DFT results

With DFT-LDA, we obtain for MgNb₂S₄ in Pnnm a computed Eg (direct) of 0.909 eV.
With HSE, we obtain for the (001) surface plane of Zr₂N₂O in C2/m (12.2 Å thick film) a computed Eg (direct) of 3.290 eV.
With HISS, we obtain for K₅CuSb₂ in R3̄m a computed Eg (direct) of 1.932 eV.
With HISS, we obtain for the (11-20) surface of Na2ScO6I in R-3 (8.2 Å film) a computed Eg (direct) of 2.859 eV.
With HSE, we obtain for the (11-20) surface of CuH in P63mc (8.5 Å film) a computed Eg (direct) of 2.000 eV.
Calculations on a sheet of Hf2SSe3 in P21/m (2 layers) with HSE06+D3(BJ) yield a computed Eg (direct) of 1.400 eV and a mh* (harmonic average over directions) of 0.205 m₀. As measured, bulk Hf2SSe3 (alloy, P-3m1) has a band gap of 1.35 eV (300 K, optical absorption edge).
With HSE, we obtain for the (100) surface of CaMgGe in Pnma (11.1 Å film) a computed Eg (direct) of 0.415 eV.
Calculations on a (100) slab of ordered Hg₀.₅Zn₀.₅Se (film thickness ca. 11 Å, Miller–Bravais indices {10-10} in the hexagonal parent, Te substitution at the outermost Se positions) with PBEsol+D3(BJ) yield a computed Eg (direct) of 0.668 eV.
Calculations on the (010) surface plane of PbSnSTe in P2₁/m (8.6 Å thick film) with TASK yield a computed Eg (direct) of 1.926 eV.
Calculations on an ultrathin sheet of Pt₃Se₄Te₂ in Cm (number of layers: 1) with HSE06+D3(BJ) yield a computed Eg (direct) of 1.576 eV.
With SCAN, we obtain for ordered SnS₀.₂₅Se₁.₇₅ in Cm a computed Eg (direct) of 1.036 eV.
With HSE, we obtain for a (11-20) film of KZnP (about 8 Å thick) a computed Eg (direct) of 2.175 eV.